With GFN1-xTB (tight binding), we obtain for Ir7Zn in Fm-3m an atomic volume of 14.9 Å3/atom.
As measured, Cu3Se2 (P-421m) has a volume of 17.56 Å³/atom (diffraction). With r2SCAN+SOC, we obtain for Cu3Se2 in R32 an atomic volume of 16.8 Å3/atom.
With r²SCAN, we obtain for Cu2HgSiSeTe3 in Cm (Cm-type order, 50% pairs of dissimilar atoms) an atomic volume of 26.9 Å3/atom.
Calculations on Sr2Sc2O5 in P4/mmm (-3% [100] uniaxial strain) with SevenNet-0 (machine-learned potential) yield an atomic volume of 14.8 Å3/atom.
Calculations on CrSb2Se6 in R3 with r2SCAN+rVV10 yield an atomic volume of 25.7 Å3/atom.
Calculations on MgZnC in P42/mmc with vdW-DF3-opt1 yield an atomic volume of 12.2 Å3/atom.
Calculations on ordered Cd0.2Zn0.8O in I4/mmm ((001) biaxial strain, ε = +1%) with GGA-PBEsol yield an atomic volume of 10.6 Å3/atom.
Calculations on HfTi3SiC2 in Cmcm with r²SCAN yield an atomic volume of 13.4 Å3/atom.